| Crystal | Space group | System | observed | Theory | Remark | Result |
|---|---|---|---|---|---|---|
| WMo2 | Fmmm | -1% uniaxial strain along [001] | - | EAM (force field) | - | volume 15.7 Å³ per atom |
| CaSnZr2O6 | P4/mmm, tetragonal | - | - | SevenNet-l3i5 (machine-learned potential) | - | lowest optical phonon at the zone centre (negative if imaginary) -179.4 cm⁻¹ |
| HfZrN2Br2 | - | nanosheet, uniaxial ΔL/L0 = +1.5% along the in-plane direction orthogonal to a shortest lattice vector | - | DFT (LDA) | - | ionization energy 6.42 eV |
| Zn2MnGe2 | Imm2, orthorhombic | - | - | RPBE | - | magnetic moment 0.72 μB per atom |
| GeSi3O8 | P321, trigonal | ordered P321 structure with 12% unlike-atom pairs | - | WC | doubtful: it includes the strain energy of another functional's geometry | energy relative to the P3 order -4.373 meV/atom |
| iodine trifluoride | Cmc21, orthorhombic | under +4.5% shear between [001] and [010] | - | DFT (LDA) | - | hole mass (harmonic mean over directions) 1.419 m_e |
| GaBP2 | P3m1 | - | - | HSE06@PBE | - | theoretical band gap 1.02 eV |
| Ta3NiSi4 | Pm, monoclinic | - | - | PET-OMat-S (machine-learned potential) | without LO-TO splitting | highest zone-center phonon 456 cm⁻¹ |
| Na2TaNbO6 | Fm-3m, cubic | uniaxial [110] strain of +2% | - | DFT (PBEsol) | - | theoretical smallest direct gap 1.836 eV |
| MoCo2Al | Fm-3m | - | - | MACE-MPA-0 (machine-learned potential) | - | elastic constant C11 236.6 GPa; elastic constant C12 239.2 GPa; elastic constant C44 88.60 GPa |
| Zn2SnGeO6 | R3, rhombohedral | - | - | RPBE | - | theoretical smallest direct gap 1.895 eV |
| RuCoNi2Si8 | R-3m, rhombohedral | +2.4% (11-20) biaxial strain | - | DFT (PBE) | - | lattice constant c 39.23 Å; density 4.982 g/cm³; mean distance to the nearest neighbour 2.360 Å; shortest distance from Si to its first shell of neighbours 2.326 Å; longest distance from Si to its first shell of neighbours 3.110 Å; strain normal to the (11-20) plane -2.530 % |
| ZrSnSe4 | I-4, tetragonal | +4.5% (110) biaxial strain | - | SevenNet-0 (machine-learned potential) | - | volume 35.1 Å³ per atom |
| antifluorite Na2S | Fm-3m | - | - | PET-OMat-S+D3(BJ) (machine-learned potential) | - | longitudinal speed of sound in a polycrystal 5.435 km/s; transverse speed of sound in a polycrystal 2.970 km/s; elastic Debye temperature 350.6 K |
| beta-silicon nitride | - | 4 GPa, relaxed from the P63 structure | - | PBE+D3 | - | enthalpy relative to the I-43d structure -53.25 meV/atom |
| HfNb2TaC4 | R3m, rhombohedral | - | - | PET-OMat-S (machine-learned potential) | - | formation energy -0.70 eV per atom |
| alpha-sodium disulfide | - | uniaxial [1-100] strain of -3% | - | PET-MAD-S 1.6 (machine-learned potential) | - | energy relative to the unstrained cell 2.597 meV/atom; uniaxial stress, positive in tension -1.277 GPa |
| CoNbS4 | - | sheet | - | DFT (PBE) | - | work function 5.26 eV |
| TaNbCo4 | R-3m, rhombohedral | AFM, alternating (11-20) planes | - | DFT (LDA) | - | magnetic moment 0.00 μB per atom |
| Ir2Ni2SiGe3 | Pm, monoclinic | +1% (001) biaxial strain | - | PET-OMAD-S (machine-learned potential) | - | volume 14.0 Å³ per atom |
| RuPtNi2Si4 | Pm, monoclinic | uniaxial [100] strain of +1.5% | - | PET-MAD-S 1.6 (machine-learned potential) | - | energy relative to the unstrained cell 0.753 meV/atom; uniaxial stress, positive in tension 1.173 GPa |
| Hf2TiSiO8 | I-4m2, tetragonal | under +3.6% shear between [110] and [001] | - | DFT (PBEsol) | doubtful | hole mass (harmonic mean over directions) 5.027 m_e |
| Al4As3P | P-43m, cubic | - | - | DFT (PBE) | - | lowest optical phonon at the zone centre (negative if imaginary) 99.67 cm⁻¹ |
| Hg2SeTe | P3m1 | - | - | DFT (PBEsol) | doubtful | elastic constant C44 11.19 GPa; Poisson's ratio (Hill average) 0.372; longitudinal speed of sound in a polycrystal 2.796 km/s; transverse speed of sound in a polycrystal 1.261 km/s; elastic Debye temperature 133.8 K |
| FeIr2NbO8 | Imm2, orthorhombic | - | - | DFT (LDA) | - | formation energy -1.85 eV per atom |
| Al2AsSb | P-4m2 | - | - | r²SCAN+D3(BJ) | - | volume 25.7 Å³ per atom |
| molybdenum mononitride | P63/mmc, hexagonal | uniaxial [0001] strain of -4.5% | unstrained MoN (hexagonal): density 9.2 g/cm³ (298 K) | DFT (PBE) | - | lattice constant a 2.898 Å; lattice constant c 10.90 Å; density 9.213 g/cm³; mean distance to the nearest neighbour 2.146 Å; shortest distance from N to its first shell of neighbours 2.135 Å; longest distance from N to its first shell of neighbours 2.181 Å |
| TaWSe4 | C2/m, monoclinic | +3% (100) biaxial strain | - | PBE+D3(BJ) | - | volume 21.6 Å³ per atom |
| smithsonite (ZnCO3) | R-3c | +2.25% biaxial strain in the (0001) plane | - | DFT (PBEsol) | - | electron effective mass 0.64 electron masses |
| SiPSe3 | C2/m, monoclinic | - | - | rev-vdW-DF2 | - | volume 23.2 Å³ per atom |
| Ti4GaC2Bi | P-6m2, hexagonal | +1.5% strain along [0001], no Poisson relaxation | - | DFT (PBE) | - | density of states within about 0.2 eV of the Fermi level 0.493 states/eV per atom; energy relative to the unstrained cell 2.221 meV/atom; uniaxial stress, positive in tension 3.031 GPa |
| CdZnSSe | P3m1, trigonal | - | Cd0.5Zn0.5S0.5Se0.5 (wurtzite, P63mc): band gap 2.43 eV (film, 300 K, optical transmission) | GW (G0W0@PBE) | - | theoretical smallest direct gap 1.376 eV |